First-principles data

We ran SevenNet-l3i5 (machine-learned potential) on monoclinic BiInAu3 [#10] ((001) biaxial strain, ε = -2%) and found that its V/N is 24.0 A^3/atom. In experiments on ZrOs2 (P63/mmc) at ambient pressure, the volume is 16.57 Å³/atom (diffraction). When ZrOs2 [P63/mmc] (at 4.5 GPa) is calculated with SevenNet-0 (machine-learned potential), the V/N is 16.8 A^3/atom. Measurements on unstrained MgCl2 (R-3m) find a volume of 21.88 Å³/atom (diffraction). When α-MgCl2 [R-3m] (-1.2% biaxial strain in the (0001) plane) is calculated with PBE+D3(BJ), the V/N is 21.8 A^3/atom. When tetragonal SnGeO4 [#88] is calculated with DFT-PBEsol, the V/N is 10.4 A^3/atom. When monoclinic PbSn2Si [#11] is calculated with DFT (LDA), the V/N is 30.2 A^3/atom. As measured, unstrained WSi2 (I4/mmm) has a volume of 13.48 Å³/atom (diffraction). We ran DFT-PBEsol on tetragonal WSi2 [#139] ((001) biaxial strain, ε = +2%) and found that its V/N is 13.8 A^3/atom. We ran PET-OMat-S (machine-learned potential) on tetragonal Nb2CaBaO6 [#123] ((001) biaxial strain, ε = -3%) and found that its V/N is 13.2 A^3/atom. We ran DFT (LDA) on Mo2SeTe3 [P3m1] (-3% uniaxial strain along [0001]) and found that its V/N is 22.0 A^3/atom. When monoclinic PbSn3O4 [#8] is calculated with rev-vdW-DF2, the V/N is 18.2 A^3/atom. When trigonal ZnMgTe2 [#156] ((0001) biaxial strain, ε = -1.2%) is calculated with CHGNet 0.3.0 (machine-learned potential), the V/N is 31.6 A^3/atom. When Ta3NbN4O4 [Cm] (-2% biaxial strain in the (100) plane) is calculated with DFT-r2SCAN, the V/N is 13.3 A^3/atom. When rhombohedral LaSbAl2O6 [#146] is calculated with DFT-PBE, the V/N is 11.2 A^3/atom. When monoclinic CoFeO2 [#10] ((100) biaxial strain, ε = -0.75%) is calculated with DFT-PBEsol, the V/N is 8.9 A^3/atom. Experimentally, unstrained TiPbO3 (I4/m) has a volume of 14.65 Å³/atom (293 K, diffraction). We ran DFT-PBEsol on PX-phase TiPbO3 ((001) biaxial strain, ε = +2%) and found that its V/N is 14.9 A^3/atom. Experiment gives NaH (Fm-3m) a volume of 14.53 Å³/atom (diffraction). When cubic NaH [#225] is calculated with DFT (LDA), the V/N is 12.9 A^3/atom. When orthorhombic Zr2LaNaO6 [#38] is calculated with MACE-MPA-0 (machine-learned potential), the V/N is 14.6 A^3/atom.